Hf3Pt [Pm-3n] / PBE / net spin moment: 0.00 Bohr magnetons per atom
Ca2CrSbO6 [R3, rhombohedral] / r²SCAN+U / net spin moment: 0.00 Bohr magnetons per atom [measured: Ca2CrSbO6 (P21/c): saturation moment per atom 0.236 μB (powder, 5 K, magnetometry)]